DFT results

HfTi3Si4 (space group Pmmm), -0.5% (001) biaxial strain; PBE; atomic volume: 15.3 Å3/atom
La2AlNiO6 (space group P4/mmm); MACE-MPA-0 (machine-learned potential); atomic volume: 11.4 Å3/atom
hexagonal close-packed Sn; SevenNet-0 (machine-learned potential); atomic volume: 28.0 Å3/atom; vs experiment: Sn (I41/amd): volume = 27.05 Å³/atom (diffraction)
ScAl2BSb4 (space group P3m1); PET-MAD-S 1.6 (machine-learned potential); atomic volume: 27.9 Å3/atom
B4Al2P5As (space group Pmm2); r²SCAN; atomic volume: 14.7 Å3/atom
HfSnO4 (space group I41md); MACE-MPA-0 (machine-learned potential); atomic volume: 12.7 Å3/atom
BaSrHf2O6 (space group P4/mmm), -0.8% (110) biaxial strain; PBEsol; atomic volume: 13.9 Å3/atom
Ag5As (space group R32), -0.8% (0001) biaxial strain; PBEsol; atomic volume: 16.8 Å3/atom
BaZnPF (space group P4/nmm); PBE; atomic volume: 20.7 Å3/atom; vs experiment: volume = 20.42 Å³/atom (293 K, diffraction)
moissanite-6H (SiC), P63mc starting geometry; PBE; atomic volume: 10.6 Å3/atom; vs experiment: volume = 10.36 Å³/atom (6-layer polytype, diffraction)
B2AlP3 (space group P3m1); PBEsol; atomic volume: 14.1 Å3/atom
Ga7PAs6 (space group R3m); GFN1-xTB (tight binding); atomic volume: 23.8 Å3/atom
AlNi (space group R-3m); PBEsol; atomic volume: 12.2 Å3/atom; vs experiment: AlNi (Pm-3m): volume = 11.96 Å³/atom (diffraction)
CsCNS (space group Pnma), -1% (001) biaxial strain; PET-OMat-S (machine-learned potential); atomic volume: 28.1 Å3/atom; vs experiment: unstrained CsCNS (Pnma): volume = 26.31 Å³/atom (diffraction)
LiMgIn2 (space group F-43m); PBEsol; atomic volume: 21.9 Å3/atom
InAlPSb (space group Pmm2); MACE-MPA-0 (machine-learned potential); atomic volume: 27.6 Å3/atom